[rVV10] tin platinum sulfide SnPtS4 in P-3m1: calculated Eg^dir = 1.241 eV
[LDA] wurtzite Si0.5Ge0.5 in P63mc: calculated Eg^dir = 0.334 eV
[HSE06@PBE] GeSi5N8 in I-4, +1% biaxial strain in the (110) plane: calculated Eg^dir = 5.238 eV
[PBEsol] strontium aluminum tantalate in P4/mmm, using the Ba2AlTaO6 cell parameters: calculated Eg^dir = 1.756 eV
[HSE06@PBE] lanthanum yttrium lutetium oxide La2YLuO6 in P3m1, +1% strain applied along the [0001] axis: calculated Eg^dir = 6.071 eV
[PBE] Ba2TiPbO6 in Amm2, -4.5% uniaxial strain along [100]: calculated Eg^dir = 1.742 eV
[GW (G0W0@PBE)] STO in P4mm: calculated Eg^dir = 3.937 eV [experiment: SrTiO3 (perovskite, Pm-3m): smallest direct gap = 3.75 eV (ellipsometry)]
[HSE06] zinc blende indium antimonide in F-43m (remark: doubtful: the gap is so narrow that the bands may be crossed or inverted): calculated Eg^dir = 0.097 eV [experiment: band gap = 0.17 eV (ZnS type, 298 K)]
[HSE06] ClMg2P in P3m1: calculated Eg^dir = 2.576 eV
[GW (G0W0@PBE)] cubic potassium borohydride in F-43m: calculated Eg^dir = 9.627 eV
[GW (G0W0@PBE)] rock-salt ZnO in Fm-3m, +4.5% biaxial strain in the (001) plane: calculated Eg^dir = 2.516 eV [experiment: unstrained ZnO (wurtzite, P63mc): band gap = 3.2 eV]
[HSE06@PBE] In2PCl in Pmn21: calculated Eg^dir = 0.871 eV